| formula | symmetry | functional | result | measured |
|---|---|---|---|---|
| MgSnSeBr2 | Cmcm | r2SCAN+rVV10 | volume per atom 27.4 Å3/atom | - |
| cubic perovskite strontium chromite | Pm-3m | r2SCAN+U | largest local moment 1.72 Bohr magnetons; μ_0M_s 0.00 T; magnitude of the spin polarisation P at the Fermi energy 0.0 %; E(lowest non-FM order) − E(FM) -44 meV per magnetic atom | SrCrO3 (tetragonal perovskite, P4/mmm): ordered moment = 0.8 μB (for Cr, minority tetragonal phase) |
| Li3Cl (lithium chloride) | P6_3/m | r2SCAN meta-GGA | volumetric mass density 0.83 g cm⁻³; decomposition energy (negative if stable) 312 meV atom⁻¹; cohesive energy (E_coh) 2.23 eV/atom; D(E_F) 0.36 per eV per atom | - |
| lithium chloride | P6_3/mmc | r2SCAN meta-GGA | volume per atom 16.7 Å3/atom | LiCl (Fm-3m): volume = 17.00 Å³/atom (diffraction) |